Calculated properties

Mg2CdZnO4 [P3m1], under +6.75% shear between [1-100] and [0001]
functional: DFT (PBEsol)
remark: without LO-TO splitting
ω_max(Γ): 619 1/cm

SrMn2As2 [P-3m1]
functional: DFT (PBEsol)
remark: not the ground state
DOS within ~0.2 eV of EF: 0.737 states/eV per atom
spin polarization around the Fermi energy: 0.96 %
maximum spin magnetic moment on a single atom: 2.289 μB
observed: SrMn2As2 (trigonal CaAl2Si2-type, P-3m1): ordered moment = 3.6 μB (for Mn, neutron diffraction)

B2NP [R3m], (11-20) in-plane biaxial strain of -0.8%
functional: PET-MAD-S 1.6 (machine-learned potential)
mean atomic volume: 9 Å³ per atom

PtInSn [Pmmn]
functional: r2SCAN meta-GGA
remark: doubtful: it includes the strain energy of another functional's geometry
enthalpy of formation: -0.6 eV atom⁻¹